formula  symmetry  theory  remark  result  experimental value
Nb$_{2}$Rh$_{3}$  Immm  PET-MAD-S 1.6 (machine-learned potential)  -  modulus of rigidity (Hill average) 59.25 GPa; aggregate Young's modulus Y (VRH) 162.2 GPa; Poisson's ratio (Voigt–Reuss–Hill average) 0.369; longitudinal sound velocity v$_{l}$ (polycrystalline) 5.176 km s⁻¹; polycrystalline transverse sound velocity 2.360 km s⁻¹; Debye temperature (elastic) 318.1 K  -
Ni$_{3}$CuAl$_{6}$  P3m1  SevenNet-0 (machine-learned potential)  -  modulus of rigidity (Hill average) 38.54 GPa; aggregate Young's modulus Y (VRH) 105.3 GPa; single-crystal elastic constant C11 179.3 GPa; single-crystal elastic constant C12 109.0 GPa; single-crystal elastic constant C13 93.77 GPa; single-crystal elastic constant C33 225.6 GPa  -
TiPtAu$_{7}$  Imm2  SevenNet-0 (machine-learned potential)  doubtful: it relaxed to a cell whose proportions differ from the given one's by over 8%  modulus of rigidity (Hill average) 15.84 GPa; aggregate Young's modulus Y (VRH) 45.83 GPa; Poisson's ratio (Voigt–Reuss–Hill average) 0.447; longitudinal sound velocity v$_{l}$ (polycrystalline) 3.104 km s⁻¹; polycrystalline transverse sound velocity 0.962 km s⁻¹; Debye temperature (elastic) 125.7 K  -
CdBe$_{3}$S$_{3}$Se  Amm2  PET-MAD-S 1.6 (machine-learned potential)  -  modulus of rigidity (Hill average) 35.73 GPa; aggregate Young's modulus Y (VRH) 92.83 GPa; Poisson's ratio (Voigt–Reuss–Hill average) 0.299; longitudinal sound velocity v$_{l}$ (polycrystalline) 5.824 km s⁻¹; polycrystalline transverse sound velocity 3.117 km s⁻¹; Debye temperature (elastic) 397.3 K  -
Heusler TiRu$_{2}$Al  -  SevenNet-0 (machine-learned potential)  -  modulus of rigidity (Hill average) 56.61 GPa; aggregate Young's modulus Y (VRH) 155.3 GPa; single-crystal elastic constant C11 281.0 GPa; single-crystal elastic constant C12 161.6 GPa; single-crystal elastic constant C44 54.64 GPa; Poisson's ratio (Voigt–Reuss–Hill average) 0.371  -
Ti$_{2}$Co$_{3}$Cu$_{2}$  R3m  EAM (force field)  -  modulus of rigidity (Hill average) 40.70 GPa; aggregate Young's modulus Y (VRH) 109.9 GPa; single-crystal elastic constant C11 190.3 GPa; single-crystal elastic constant C12 86.79 GPa; single-crystal elastic constant C13 78.90 GPa; single-crystal elastic constant C33 233.1 GPa  -
SrTiNiAs2  I-4m2  MACE-MPA-0 (machine-learned potential)  -  modulus of rigidity (Hill average) 28.73 GPa; aggregate Young's modulus Y (VRH) 75.54 GPa; single-crystal elastic constant C11 125.7 GPa; single-crystal elastic constant C12 46.51 GPa; single-crystal elastic constant C13 45.60 GPa; single-crystal elastic constant C33 91.30 GPa  -
GaP  Pa-3  GFN1-xTB (tight binding)  -  modulus of rigidity (Hill average) 39.74 GPa; aggregate Young's modulus Y (VRH) 98.71 GPa; single-crystal elastic constant C11 120.0 GPa; single-crystal elastic constant C12 35.71 GPa; single-crystal elastic constant C44 38.22 GPa; Poisson's ratio (Voigt–Reuss–Hill average) 0.242  GaP (F-43m): shear modulus = 56.5 GPa, Young's modulus = 140 GPa, Poisson's ratio = 0.244 (isotropic average of measured elastic constants)